crystal	space group	case	expt.	theory	remark	result
Co₂FeB₂	P4/mbm, #127	-	-	LAK	doubtful: it relaxed to a cell whose proportions differ from the given one's by over 8%	formation energy -0.03 eV/atom
bismuth disulfide	C2/m, #12	uniaxially strained by +1.6% along [001]	unstrained BiS2 (C2/m): optical gap 1.1 eV (at an unstated temperature, by UV-Vis-NIR spectroscopy)	evGW0@r²SCAN	-	calculated band gap 1.65 eV
InGa3As3Sb	P3m1	-	-	r²SCAN0	doubtful	calculated band gap 0.82 eV
Pb6STe5	C2/m	-2% biaxial strain in the (010) plane	-	GLLB-SC	-	hole mass (harmonic mean over directions) 0.145 m_e